First-principles data

At the RPBE level, Ti3Au2ZnAl6 (113) (P4/mmm) shows a DFT-RPBE adsorption energy E_ads of H of -0.37 eV.
At the hybrid DFT (HSE06) level, IrSi3As3 (Cm) shows a calculated minimum vertical gap between the valence and conduction bands of 2.06 eV, a calculated band gap including spin-orbit coupling of 1.54 eV, a D_calc of 6.48 g/cm3 and a ΔE vs. competing phases of -19 meV/atom. Measurements on it find a smallest direct gap of 1.55 eV (powder, diffuse reflectance) and a band gap of 1.2 eV (powder, diffuse reflectance).
According to DFT (r2SCAN), hexagonal Mn2P has a D_calc of 6.26 g/cm3, a ΔE vs. competing phases of 13 meV/atom, a cohesive energy Ec of 3.82 eV/atom and a D(EF) of 0.48 per eV per atom. Experiment gives it a density of 6.33 g/cm³.
According to r2SCAN+rVV10, AcCu3 (Pnma) has a D_calc of 9.41 g/cm3, a ΔE vs. competing phases of 51 meV/atom, a cohesive energy Ec of 4.14 eV/atom and a D(EF) of 0.42 per eV per atom.
At the r2SCAN+rVV10 level, Rb2Co3Ni6In6Sn5 (R-3m) shows a bulk elastic modulus of 50 GPa.
At the r2SCAN+U level, La2MnHfO6 (P2_1/c) shows a magnetization M of 0.00 Bohr magnetons per atom.
According to r2SCAN+U+rVV10, WMoO6 (P21/c) has a D_calc of 6.36 g/cm3 and a ΔE vs. competing phases of 55 meV/atom.
According to DFT (r2SCAN), Cd2Al2S5 (P-3m1) has a volume per atom of 21.6 Å³/atom.
According to DFT (r2SCAN), Hf5TaC4 (100) (C2/m) has a surface energy per unit area of 1.68 J m-2.
At the r2SCAN+U level, CuCrO2 (R-3m) shows an E_form of -1.75 eV/atom. As measured, it has a formation enthalpy of -670.8 kJ/mol (delafossite 3R, powder, 298 K, third-law analysis of literature emf data with measured heat capacity).
At the hybrid DFT (HSE06) level, Sr2As7I (P2_13) shows a calculated minimum vertical gap between the valence and conduction bands of 2.22 eV.
According to DFT (r2SCAN), Ca6GeO8 (Fm-3m) has a D_calc of 3.53 g/cm3, a ΔE vs. competing phases of 71 meV/atom and a cohesive energy Ec of 5.56 eV/atom.
At the the study of adsorption in HSE06+D4 (starting from r2SCAN's structures) level, the (110) surface of NiB (I41/amd) shows a HSE06-D4 Ead of H of -0.50 eV, a HSE06-D4 adsorption energy of CO of -1.39 eV and a HSE06+D4 adsorption energy difference ΔE_H* − ΔE_CO* of 0.90 eV.
At the DFT (r2SCAN) level, Pd8AsS7 (P1) shows a rigidity modulus of 25 GPa and a Young's modulus of 70 GPa.
According to hybrid DFT (HSE06), BaMg3GaAlGe2O10Cl2 (P2_1) has a magnetization M of 0.00 Bohr magnetons per atom.
According to r2SCAN+rVV10, LiAcMo6Se6S2 (P-1) has a magnetization M of 0.00 Bohr magnetons per atom.